Simulation summary

According to MACE-MPA-0 (machine-learned potential), Ba2P [I41/amd, tetragonal] has a G_VRH of 8.85 GPa, a Hill-averaged Young's modulus of 23.01 GPa, an elastic modulus C11 of 48.77 GPa, an elastic modulus C12 of 8.13 GPa, an elastic modulus C13 of 9.51 GPa and an elastic modulus C33 of 26.51 GPa. According to AM05, MgScGa2 [P4/mmm, tetragonal] has an average DOS within approximately ±0.2 eV of the Fermi level of 0.302 states/eV per atom. According to vdW-DF3-opt2, NbTaV [Imma, orthorhombic] has a V/N of 16.8 Å3/atom. According to DFT (r2SCAN), Mn2GeSe4 [Cmmm, orthorhombic] (remark: not the ground state) has a V/N of 21.8 Å3/atom. In experiments on Mn2GeSe4 (Pnma), the volume is 23.35 Å³/atom (diffraction). According to DFT (LDA), ZnGa2GeN4 [Pm, monoclinic] has a computed minimum direct band gap of 1.113 eV. Experimentally, ZnGa2GeN4 (alloy, P63mc) has a band gap of 3.02 eV. According to BLYP, LaCoBN [P4/nmm] has an average DOS within approximately ±0.2 eV of the Fermi level of 0.271 states/eV per atom. According to DFT (r2SCAN), Si5C [I-4m2] (at 2.5 GPa) has a V/N of 16.1 Å3/atom. According to DFT (r2SCAN), indium(II) sulfide (InS) [Pnnm, orthorhombic] (biaxially strained by -3% in the (010) plane) has an E(ε) − E(0) of 8.628 meV per atom and a direction-averaged in-plane stress σip (positive for tension) of -1.956 GPa.